Calculations on ZrNbC2 (R-3m, #166) with PET-OMAD-S (machine-learned potential) yield a lowest zone-center optical phonon frequency (negative if imaginary) of 169.3 cm^-1.
With SevenNet-0 (machine-learned potential), we obtain for KScHf2O6 (Amm2, #38) a lowest zone-center optical phonon frequency (negative if imaginary) of -43.84 cm^-1.
With MACE-MPA-0 (machine-learned potential), we obtain for a sheet of NbCoTe2 (under an in-plane biaxial strain of +1%) a lowest zone-center optical phonon frequency (negative if imaginary) of 21.66 cm^-1.
With PET-OMat-S (machine-learned potential), we obtain for Fe2PtPd2Ni3 (Pmm2, #25) a lowest zone-center optical phonon frequency (negative if imaginary) of 105.4 cm^-1.
With DFT (PBEsol), we obtain for NaTlSb2Se4 (C2/m, #12) (uniaxial strain ∥ [001]: +1%) a lowest zone-center optical phonon frequency (negative if imaginary) of 46.90 cm^-1.
With DFT (PBE), we obtain for BaHgS2 (R-3m, #166) a lowest zone-center optical phonon frequency (negative if imaginary) of 53.96 cm^-1.
With GFN1-xTB (tight binding), we obtain for a sheet of ZrS2 (under an in-plane biaxial strain of -0.75%) a lowest zone-center optical phonon frequency (negative if imaginary) of 170.2 cm^-1.
With MACE-MPA-0 (machine-learned potential), we obtain for L12 Ni3Fe (P = 2.5 GPa) a lowest zone-center optical phonon frequency (negative if imaginary) of 200.0 cm^-1.
With MACE-MPA-0 (machine-learned potential), we obtain for NaYO2 (I4_1/amd, #141) (keeping the NaLuO2 lattice) a lowest zone-center optical phonon frequency (negative if imaginary) of 96.42 cm^-1.
Calculations on EuPbHfTiO6 (F-43m, #216) with MACE-MPA-0 (machine-learned potential) yield a lowest zone-center optical phonon frequency (negative if imaginary) of -153.4 cm^-1.
Calculations on TaNb3N4 (Pmm2) (+4.5% biaxial strain in the (001) plane, other dimensions held) with DFT (PBEsol) yield a lowest zone-center optical phonon frequency (negative if imaginary) of 149.4 cm^-1.
With SevenNet-0 (machine-learned potential), we obtain for Co3Cu4Ga (P3m1, #156) a lowest zone-center optical phonon frequency (negative if imaginary) of 32.13 cm^-1.
Calculations on ordered Si0.5Ge0.5 (Cm, #8) (P = 1.5 GPa) with MACE-MPA-0 (machine-learned potential) yield a lowest zone-center optical phonon frequency (negative if imaginary) of 99.30 cm^-1.
Calculations on YSc2N3 (P-3m1, #164) (+2% [0001] uniaxial strain, lateral dimensions fixed) with DFT (PBEsol) yield a lowest zone-center optical phonon frequency (negative if imaginary) of 144.2 cm^-1.
Calculations on scheelite-type TlTcO4 with SevenNet-0 (machine-learned potential) yield a lowest zone-center optical phonon frequency (negative if imaginary) of 28.38 cm^-1.
Calculations on alpha-Ti (P63/mmc) (-1.6% biaxial strain in the (0001) plane) with DFT (PBE) yield a lowest zone-center optical phonon frequency (negative if imaginary) of 127.7 cm^-1.
Calculations on ordered Al0.5Ga0.5As (P3m1, #156) with DFT (PBE) yield a lowest zone-center optical phonon frequency (negative if imaginary) of 51.35 cm^-1.
Calculations on YPb2NbO6 (P4/mmm, #123) with SevenNet-l3i5 (machine-learned potential) yield a lowest zone-center optical phonon frequency (negative if imaginary) of -309.3 cm^-1.
With PET-OMat-S (machine-learned potential), we obtain for LiBiGe2O6 (P4/mmm, #123) (P = 3 GPa) a lowest zone-center optical phonon frequency (negative if imaginary) of -199.6 cm^-1.
With MACE-MPA-0 (machine-learned potential), we obtain for FePd (P-6m2) a lowest zone-center optical phonon frequency (negative if imaginary) of 116.5 cm^-1.
With optB88-vdW, we obtain for tetragonal BiOBr (P4/nmm) (-0.75% uniaxial strain along [100]) a lowest zone-center optical phonon frequency (negative if imaginary) of 55.12 cm^-1.
With DFT (PBEsol), we obtain for Ga3AlAs3Sb (P3m1, #156) a lowest zone-center optical phonon frequency (negative if imaginary) of 40.68 cm^-1.
With PET-OMAD-S+D3(BJ) (machine-learned potential), we obtain for SnPtS4 (P-3m1, #164) (remark: doubtful: it relaxed to a cell whose proportions differ from the given one's by over 8%) a lowest zone-center optical phonon frequency (negative if imaginary) of 47.25 cm^-1.
Calculations on WS2 (P6_3/mmc, #194) (+2.4% biaxial strain parallel to (0001)) with PBE+D3(BJ) yield a lowest zone-center optical phonon frequency (negative if imaginary) of 28.36 cm^-1, an average ε∞ of 11.94 and an orientationally averaged refractive index in the long-wavelength limit of 3.455. In experiments on unstrained WS2 (3R, R3m), the electronic permittivity is 19 (in the basal plane, 298 K, derived from reflectance at 0.83 um). In experiments on unstrained WS2 (P63/mmc), the refractive index is 3.75 (at 1550 nm, in the basal plane, spectroscopic ellipsometry).
With DFT (r2SCAN), we obtain for half-Heusler HfNiSi a lowest zone-center optical phonon frequency (negative if imaginary) of 243.2 cm^-1.
With DFT (PBEsol), we obtain for KLaHf2O6 (Amm2) (remark: doubtful) a lowest zone-center optical phonon frequency (negative if imaginary) of -25.27 cm^-1.
Calculations on TiWMoAl (F-43m) with PET-OMat-S (machine-learned potential) yield a lowest zone-center optical phonon frequency (negative if imaginary) of 143.0 cm^-1.
Calculations on Al2NP (P-4m2, #115) (ε_biax = +2.4% in the (110) plane, all other strains zero) with PET-OMAD-S (machine-learned potential) yield a lowest zone-center optical phonon frequency (negative if imaginary) of 205.6 cm^-1.
Calculations on 2H-SiC (initialized in the wurtzite phase) with PBE+D3(BJ) yield a lowest zone-center optical phonon frequency (negative if imaginary) of 256.1 cm^-1 and an average ε∞ of 7.020. As measured, it has an electronic permittivity of 6.84 (2H, along c).
With DFT-LDA, we obtain for Pb2AlBiO6 (P4/mmm, #123) a lowest zone-center optical phonon frequency (negative if imaginary) of -100.4 cm^-1.
Calculations on L12 LuAl3 (+2% biaxial strain parallel to (001)) with PET-OMAD-S (machine-learned potential) yield a lowest zone-center optical phonon frequency (negative if imaginary) of 156.8 cm^-1.
Calculations on Li2Sr (Fd-3m, #227) with DFT-LDA yield a lowest zone-center optical phonon frequency (negative if imaginary) of 103.2 cm^-1.